| compound | symmetry | system | experiment | functional | remark | result |
|---|---|---|---|---|---|---|
| tetragonal Ca$_{2}$MgNi$_{4}$Al$_{3}$ | P-4m2, No. 115 | - | - | r2SCAN meta-GGA | - | cell parameter a 4.225 angstrom; c lattice constant 9.640 angstrom; ρ$_{calc}$ 4.054 g/cm3; average nearest-neighbor distance ⟨d$_{NN}$⟩ 2.551 angstrom; minimum distance from Ni to its nearest neighbors 2.377 angstrom; longest Ni bond length in the first coordination shell 2.500 angstrom |
| Ti2Pt2InSb | I-42d | +2.4% biaxial strain in the (001) plane, other dimensions held | - | HSE06 hybrid DFT | - | average nearest-neighbor distance ⟨d$_{NN}$⟩ 2.702 angstrom; minimum distance from Ti to its nearest neighbors 2.706 angstrom; longest Ti bond length in the first coordination shell 3.154 angstrom |
| BiAsS | Pnma | - | - | DFT-LDA | doubtful: it includes the strain energy of another functional's geometry | heat of formation -0.2 eV per atom |
| tetragonal FeNi | P4/mmm, No. 123 | lattice fixed to that of FePt | unstrained Fe0.5Ni0.5 (alloy, Fm-3m): ordered moment 2.54 μB (single crystal, for Fe, 300 K, disordered, neutron scattering) | TPSS | - | electronic density of states near the Fermi level (within about 0.2 eV) 0.848 states/eV per atom; average v$_{F}$ 4.107 10⁵ m/s; spin polarization around the Fermi energy -60.46 %; maximum local spin moment 3.056 Bohr magnetons |
| orthorhombic IrAgPtNiAl$_{4}$ | Pmmm, No. 47 | - | - | HSE06 hybrid DFT | - | calculated band gap E$_{g}$ 0.0 eV |
| cubic TaNi$_{7}$ | Fm-3m, No. 225 | - | - | mBEEF | - | electronic density of states near the Fermi level (within about 0.2 eV) 0.788 states/eV per atom; spin polarization around the Fermi energy -81.36 %; maximum local spin moment 1.023 Bohr magnetons |
| hexagonal PbTe (lead telluride) | P6$_{3}$/mmc, No. 194 | +2% uniaxial deformation along [0001], cell otherwise fixed | - | r2SCAN meta-GGA | - | median energy of optical transitions 2.636 eV; E$_{strained}$ − E$_{unstrained}$ 3.309 meV/atom; uniaxial stress σ (positive in tension) 1.484 GPa |
| LaLuO3 | Imma | - | LaLuO3 (Pnma): optical gap 5.6 eV (at an unstated temperature, on a single crystal) | HSE06 hybrid DFT | - | calculated band gap E$_{g}$ 5.3 eV |
| orthorhombic Mo$_{2}$Co$_{3}$Al | Cmmm, No. 65 | - | - | r2SCAN meta-GGA | - | cell parameter a 4.198 angstrom; lattice parameter b 13.01 angstrom; c lattice constant 2.701 angstrom; ρ$_{calc}$ 8.905 g/cm3; average nearest-neighbor distance ⟨d$_{NN}$⟩ 2.426 angstrom; minimum pair distance r$_{min}$ around Mo sites 2.536 angstrom |
| tetragonal CaLiGa$_{3}$ | I-4m2, No. 119 | - | - | PET-MAD-S 1.6 (machine-learned potential) | without LO-TO splitting | highest optical phonon frequency at Γ 369 cm^-1 |
| monoclinic CdI$_{3}$ | C2, No. 5 | +0.8% equibiaxial strain in (100) | - | DFT (PBEsol) | - | strong optical absorption onset E$_{onset}$ at 10 μm⁻¹ 2.161 eV; reflectance at 589 nm 30.24 %; refractive index at a wavelength of 589 nm 3.415; Im(ñ) at 589 nm 0.297; refractive index at a wavelength of 193 nm 2.159; Im(ñ) at 193 nm 1.210 |
| MgAg2SiTeSe3 | Cm | Cm order with 50% unlike pairs | - | PBEsol0 | doubtful: it includes the strain energy of another functional's geometry | total energy minus that of the Cm configuration in which 67% of pairs are unlike 108.7 meV/atom |
| V2Sn3S3Se7 | P3m1 | - | - | r²SCAN+D3(BJ) | - | electronic density of states near the Fermi level (within about 0.4 eV) 0.423 states/eV per atom; spin polarization around the Fermi energy 69.00 %; maximum local spin moment 1.554 Bohr magnetons |
| hexagonal ordered W$_{0.25}$Mo$_{0.75}$Se$_{2}$ | P-6m2, No. 187 | -2% equibiaxial strain in (0001) | - | HSE06+D3 | - | calculated band gap E$_{g}$ 1.5 eV |
| orthorhombic MgCd$_{3}$Ga$_{5}$ | Fmm2, No. 42 | - | - | DFT (PBEsol) | - | electronic density of states near the Fermi level (within about 0.2 eV) 0.361 states/eV per atom |
| cubic ScAlBr$_{6}$ | Fm-3m, No. 225 | - | - | r2SCAN meta-GGA | - | electron effective mass 0.50 m_0 |